Task: estimate the GGA-PBE result for FeCo3 (P4/mmm) (+2% biaxial strain in the (100) plane, other dimensions held) (remark: doubtful).
Answer: strain energy 11.55 meV atom⁻¹

Q: What does GGA-PBEsol give for the Mg-Al compound Mg7Al (P-6m2)?
A: The mean density of states in a window of roughly ±0.2 eV centred on EF is 0.413 states/eV per atom.

Q: What does r²SCAN give for the lanthanum scandium aluminum oxide La2ScAlO6 (P4/mmm) (at p = 3 GPa)?
A: The calculated minimum direct band gap is 3.412 eV.

Task: estimate the LDA result for TaSiAs (P4/nmm) (+1% (001) biaxial strain, out-of-plane dimension fixed).
Answer: mean density of states in a window of roughly ±0.2 eV centred on EF 0.271 states/eV per atom

When TaRu (P4/mmm) is measured, the volume is 15.37 Å³/atom (diffraction).
Q: What does r²SCAN+rVV10 give for tetragonal TaRu?
A: The mean atomic volume is 16 Å^3/atom.

Q: What does r²SCAN+rVV10 give for TaPtSe2Te2 (P2/m) (remark: doubtful: the average over energy may be far from the value at the Fermi level itself, and can even change the other way)?
A: The mean density of states in a window of roughly ±0.2 eV centred on EF is 0.591 states/eV per atom.

Task: estimate the GGA-PBE result for the bismuth selenide Bi2Se (P-3m1) (biaxially strained by +3% in the (10-10) plane) (remark: doubtful).
Answer: mean density of states in a window of roughly ±0.4 eV centred on EF 0.460 states/eV per atom and strain energy 8.380 meV atom⁻¹

Task: estimate the GGA-PBE result for the Y-V-Zr compound YVZr2 (P3m1).
Answer: mean density of states in a window of roughly ±0.4 eV centred on EF 1.304 states/eV per atom, degree of spin polarisation around EF -1.62 % and maximum local spin moment 1.287 μ_B

In the lab, BP (F-43m) shows a smallest direct gap of 4.25 eV (film, photo- and electroreflectance).
Task: estimate the GGA-PBE result for zinc-blende BP.
Answer: calculated minimum direct band gap 3.393 eV

Measurements on Mn2Sb (P4/nmm) find a volume of 18.17 Å³/atom (diffraction).
Q: What does GGA-PBEsol give for Mn2Sb (P4/nmm) (spins ferromagnetic)?
A: The mean atomic volume is 16 Å^3/atom.

Task: estimate the GGA-PBEsol result for Ti6GaPb (P-6m2) (+3% uniaxial strain along [11-20]).
Answer: mean density of states in a window of roughly ±0.2 eV centred on EF 1.009 states/eV per atom

Q: What does PBE+U give for V2Ni2O3F9 (C2)?
A: The a is 9.205 Å, the cell parameter along the b axis is 5.289 Å, the length of lattice vector c is 9.507 Å and the lattice parameter β (conventional cell) is 107.7 deg.

Task: estimate the GGA-PBEsol result for rock-salt ScN (Fm-3m) (biaxially strained by +4.5% in the (001) plane).
Answer: mean density of states in a window of roughly ±0.2 eV centred on EF 0.026 states/eV per atom, strain energy 56.23 meV atom⁻¹ and mean in-plane stress σ∥ (positive = tensile) 16.24 GPa

Q: What does PBE+D3(BJ) give for Ba2PbSnF8 (P4mm)?
A: The calculated minimum direct band gap is 3.427 eV.

Task: estimate the GGA-PBE result for the lanthanum titanium gallium oxide La2TiGaO6 (P4/mmm) (remark: doubtful).
Answer: degree of spin polarisation around EF 56.56 %

Task: estimate the PBE+D3(BJ) result for In2B4As3P3 (Amm2).
Answer: mean atomic volume 18 Å^3/atom